Calculated properties

| Compound | Symmetry | System | experiment | Theory | Remark | Result |
|---|---|---|---|---|---|---|
| Zn₂SrGe₂ | I4/mmm, #139 | ε_[100] = -2%, uniaxial | - | r2SCAN | - | N(E) within ~0.2 eV of EF 0.191 states/eV per atom; E_strain 2.649 meV atom⁻¹; σ (uniaxial, tension positive) -2.096 GPa |
| beta-trisilicon tetranitride | - | - | - | PBEsol | - | lowest optical phonon frequency at Γ (imaginary shown as negative) 174.2 cm-1 |
| cubic SbRb3 | Fm-3m | - | - | PBE+D3(BJ) | - | V/N 42 Å³/atom |
| cubic calcium titanium trioxide | Pm-3m, #221 | +2% equibiaxial strain in (001), other strain components zero | unstrained CaTiO3 (orthorhombic perovskite, Pnma): band gap 3.62 eV (powder, 300 K, UV-vis diffuse reflectance) | PBEsol | - | theoretical Eg 1.7 eV |
| ZnCdS₂ | P3m1, #156 | +2% equibiaxial strain in (0001) | - | PET-OMat-S (machine-learned potential) | - | E_strain 5.950 meV atom⁻¹; average in-plane stress (σxx + σyy)/2 (tensile > 0) 1.998 GPa |
| GaAlSc₄N₆ | C2/m, #12 | - | - | PBE | - | E_form -1.4 eV/atom |
| NbCu₂KSe₄ | Ama2, #40 | -2.4% equibiaxial strain in (001), other strain components zero | - | PBE | doubtful | electron effective mass 1.43 m_0 |
| NiPt₃Hf₄Ge₄ | R3m, #160 | with the lattice vectors of Ti₄Pt₃NiGe₄ | - | r2SCAN | - | mean NN distance 2.509 Å; average distance from the Hf site to its first coordination shell 2.634 Å |
| ReWNbS₆ | - | two-dimensional crystal | - | PBE | - | VBM depth below vacuum 5.7 eV |
| Ti₂CaBaO₆ | Pm, #6 | at a pressure of 8 GPa | - | rigid-ion Morse (force field) | doubtful | V/N 12 Å³/atom |
| SnGeO₄ | Cmmm, #65 | - | - | PBE | without LO-TO splitting | maximum zone-center phonon frequency (no LO-TO splitting) 744 cm-1 |
| Co₇Ir | Fmmm, #69 | - | - | vdW-DF-cx | - | E_form 0.0 eV/atom |
| In₃LiO₂ | R-3m, #166 | - | - | PBE | - | theoretical Eg 0.0 eV |
| MgSiAs₂ (magnesium silicon arsenide) | P3m1, #156 | - | - | PBE | - | V/N 25 Å³/atom |
| chalcopyrite silver gallium disulfide | I-42d, #122 | - | volume 21.30 Å³/atom (diffraction) | MACE-MPA-0 (machine-learned potential) | - | V/N 22 Å³/atom |
| LiCaGaF6 | P-31c | - | a = 5.1 Å (LiCaAlF6 type) | PBE | - | a-axis length 5.162 Å; cell parameter along the c axis 9.880 Å; volumetric mass density 3.361 g/cm^3; mean NN distance 1.981 Å |